Computed values

## nickeline (NiAs), at 5 GPa
WC results
DOS near E_F (about ±0.2 eV): 0.534 states/eV per atom

## Li₈SO₃ in Pm3̄m
rSCAN results
calculated E_gap: 3.96 eV

## TiMo in Cmmm
DFT (PBEsol) results
mean atomic volume: 15.4 Å3/atom

## WMo3 in P4/mmm
r2SCAN meta-GGA results
remark: doubtful
DOS near E_F (about ±0.2 eV): 0.453 states/eV per atom
avg. Fermi velocity v_F: 4.978 10⁵ m/s

## sphalerite ZnSe
r²SCAN+rVV10 results
mean atomic volume: 22.4 Å3/atom
experiment: volume = 22.55 Å³/atom (diffraction)

## zinc-blende ZnTe, -1.5% biaxial strain in the (001) plane
PBEsol on HSE06 bands + SOC results
electron mobility (directional average, 300 K): 1475 cm²/(V s)
average electron mobility in the strained plane at 300 K: 1473 cm²/(V s)
electron mobility μ_e normal to the strain plane at 300 K: 1478 cm²/(V s)
μ_p at 300 K (isotropic average): 244.5 cm²/(V s)
average μ_h in the strain plane at 300 K: 272.9 cm²/(V s)
component of the hole mobility tensor normal to the strained plane at 300 K: 187.9 cm²/(V s)
experiment: ZnTe (F-43m): hole mobility = 0.01 m²/(V s) (300 K, p-type); unstrained ZnTe (zincblende, F-43m): electron mobility = 340 cm²/(V s) (300 K)

## SbAl in I4₁/amd
DFT (PBEsol) results
DOS near E_F (about ±0.2 eV): 0.521 states/eV per atom
avg. Fermi velocity v_F: 10.70 10⁵ m/s

## CuS in P63/mmc
DFT (PBE) results
mean atomic volume: 15.0 Å3/atom
experiment: CuS (Cmcm): volume = 16.71 Å³/atom (8 K, diffraction)

## RuCu2Al in Fm-3m
WC results
mean atomic volume: 12.7 Å3/atom

## CdZn₃S₄ in Cm
DFT (PBEsol) results
remark: without LO-TO splitting
ω_max(Γ): 329 cm-1

## CdZnS₂ in P4̄m2
SCAN results
average electron effective mass: 0.17 m₀

## YScTa₂O₈ in P2
HSE06 hybrid DFT results
calculated E_gap: 5.87 eV

## WSiC₂ in P4̄m2
PET-OMAD-S (machine-learned potential) results
remark: doubtful: the cell is unstable against strain in DFT
elastic stiffness constant C44: 17.75 GPa
ν (Hill average): 0.415
aggregate compressional wave velocity V_P: 5.837 km s⁻¹
polycrystalline shear wave velocity: 2.224 km s⁻¹
Debye characteristic temperature from elastic data: 332.2 K

## ZrTiN₂ in P4/mmm, 1 + 1 superlattice
r2SCAN meta-GGA results
ab-plane electron-phonon resistivity at 300 K: 28.25 μΩ·cm
phonon-induced electrical resistivity in the c direction at 300 K: 22.41 μΩ·cm
electron-phonon interaction constant lambda: 1.092
electronic mean free path ℓ at 300 K: 2.685 nm

## LiF in Fm-3m, +0.5% biaxial strain in the (111) plane
DFT (PBEsol) results
isotropic average of the lattice thermal conductivity tensor at 300 K: 13.15 W/m-K
κ_ph(300 K) perpendicular to the c axis: 13.10 W/m-K
lattice thermal conductivity κ_L along c at 300 K: 13.26 W/m-K
isotropic average of the lattice thermal conductivity tensor at 300 K in the absence of isotopic disorder: 13.23 W/m-K
experiment: unstrained LiF (Fm-3m): thermal conductivity = 0.113 W/(cm K), or 11.3 W/(m K) (single crystal, at 273 or 293 K), thermal conductivity = 11.7 W/(m K) (single crystal); unstrained LiF (cubic, Fm-3m): thermal conductivity = 11.3 W/(m K)

## ScAlN2 in R-3m
DFT (PBEsol) results
formation energy per atom: -1.66 eV/atom

## TiVB2 in P4/mmm, on the lattice of TiVC2
DFT (PBE) results
calculated E_gap: 0.00 eV

## anti-CdCl2-type Cs₂O, at 1.5 GPa
DFT-LDA results
mean atomic volume: 27.6 Å3/atom
experiment: Cs2O (R-3m) at ambient pressure: volume = 33.10 Å³/atom (diffraction)

## Al₃In in Pm3̄m
DFT (PBE) results
DOS near E_F (about ±0.4 eV): 0.450 states/eV per atom

## alpha-Ti in P63/mmc, at 9 GPa
RPBE results
mean atomic volume: 16.6 Å3/atom
experiment: Ti (P63/mmc) at ambient pressure: volume = 17.64 Å³/atom (diffraction)

## AgAl in P6₃/mmc
DFT (PBEsol) results
Debye characteristic temperature from elastic data: 280.5 K

## AlBPSb in P3m1
DFT (PBEsol) results
hole eff. mass (directional harmonic avg.): 0.276 m₀
VRH shear modulus G: 58.64 GPa
Hill-averaged Young's modulus: 144.8 GPa
elastic stiffness constant C11: 181.5 GPa
elastic stiffness constant C12: 49.06 GPa

## delta-TiH2 in Fm-3m
TPSS results
DOS near E_F (about ±0.2 eV): 0.565 states/eV per atom
avg. Fermi velocity v_F: 1.959 10⁵ m/s

## Ni₂Ga₃ in P3̄m1
DFT (PBEsol) results
remark: without LO-TO splitting
ω_max(Γ): 273 cm-1

## NaSbSe₂ in R3̄m
PET-OMAD-S (machine-learned potential) results
mean atomic volume: 25.4 Å3/atom

## zinc-blende GaP in F4̄3m, +1% biaxial strain in the (001) plane, other dimensions held
DFT (PBEsol) results
hole eff. mass (directional harmonic avg.): 0.196 m₀
total energy per atom referenced to zero strain: 2.228 meV per atom
mean in-plane stress (negative in compression): 1.892 GPa
experiment: unstrained GaP (F-43m): hole mass = 0.6 m_e (single value)

## CaCu₂Si₂ in I4/mmm
PET-OMAD-S (machine-learned potential) results
remark: without LO-TO splitting
ω_max(Γ): 433 cm-1

## ScInN₂ in P4/mmm
PET-OMat-S (machine-learned potential) results
elastic stiffness constant C44: 121.2 GPa
ν (Hill average): 0.240
aggregate compressional wave velocity V_P: 7.173 km s⁻¹
polycrystalline shear wave velocity: 4.193 km s⁻¹
Debye characteristic temperature from elastic data: 599.3 K

## B32 LiAl, at 10 GPa
DFT (PBEsol) results
electron-phonon interaction constant lambda: 0.231
electronic mean free path ℓ at 300 K: 15.04 nm

## GeSi3 in P-4m2, +1.5% shear strain between [110] and [001]
LAK results
total energy per atom referenced to zero strain: 1.236 meV per atom
τ_shear: 1.248 GPa

## InGaAlP₃ in P3m1, +0.8% uniaxial strain along [0001]
DFT-LDA results
hole eff. mass (directional harmonic avg.): 0.232 m₀
total energy per atom referenced to zero strain: 0.596 meV per atom
uniaxial stress (tension positive): 1.140 GPa

## NaCl-type NaI, at 0.5 GPa
DFT (PBEsol) results
elastic stiffness constant C44: 7.02 GPa
ν (Hill average): 0.283
aggregate compressional wave velocity V_P: 2.925 km s⁻¹
polycrystalline shear wave velocity: 1.609 km s⁻¹
Debye characteristic temperature from elastic data: 168.6 K
experiment: NaI (Fm-3m) at ambient pressure: Poisson's ratio = 0.28 (single crystal, 300 K, isotropic average of handbook single-crystal elastic constants), longitudinal speed of sound = 2.72 km/s (298 K); NaI (NaCl structure, Fm-3m) at ambient pressure: transverse speed of sound = 1.518 km/s (polycrystal, derived from elastic constants and density, VRH average); NaI (NaCl type, Fm-3m) at ambient pressure: C44 = 7.3 GPa (single crystal, 298 K); NaI (rocksalt, Fm-3m) at ambient pressure: Debye temperature = 164 K (calorimetric, low-temperature limit)